Calculated properties

Crystal; Space group; Case; Method; Result; lab value
B3PAsSb(010); Cm, no. 8; 8.5 Å film; HSE06; theoretical E_g (direct) 1.469 eV; -
WMo4S10; Cm; -; HSE06+D3(BJ); "theoretical E_g (direct) 1.920 eV; orientationally averaged effective hole mass (harmonic average) 0.657 m_0"; Mo0.8W0.2S2 (alloy, P63/mmc): optical gap 1.82 eV (monolayer, PL emission energy, photoluminescence)
LiInSe2(10-10); R-3m, no. 166; 5.6 Å film; HSEsol; theoretical E_g (direct) 1.397 eV; bulk LiInSe2 (Pna21): band gap 2.86 eV
TlCdBr3(010); Pnma, no. 62; 6.1 Å film; HSE06; theoretical E_g (direct) 4.431 eV; -
In3GaN2As2(010); Cm, no. 8; 9.6 Å film; HSE06; theoretical E_g (direct) 1.137 eV; -
AgBO2(001); C2/c, no. 15; 11.4 Å film; HSE06; theoretical E_g (direct) 3.462 eV; -
BaMgS2; -; (001) film, about 9 Å thick (on the ordered crystal's own axes); r²SCAN; theoretical E_g (direct) 2.608 eV; -
CaSiN2(110); I-42d, no. 122; 9.2 Å film; r²SCAN; theoretical E_g (direct) 3.224 eV; bulk CaSiN2 (Pbca): optical gap 4.5 eV (at an unstated temperature, by diffuse reflectance)
ZrSnS4(100); P2_1, no. 4; 6.2 Å film; GW (G₀W₀@r2SCAN); theoretical E_g (direct) 3.428 eV; -
MgCd2Zn2Se5; R3m; (11-20) surface, 4.1 Å film; HSE06; theoretical E_g (direct) 3.175 eV; -
ScTaCo2Bi2; Pmn2_1, no. 31; -; HLE16; theoretical E_g (direct) 0.705 eV; -
LuVO4(001); P2/c, no. 13; 10.1 Å film; HSE06; theoretical E_g (direct) 3.876 eV; bulk LuVO4 (I41/amd): band gap 3.79 eV (normal-incidence reflectance maximum)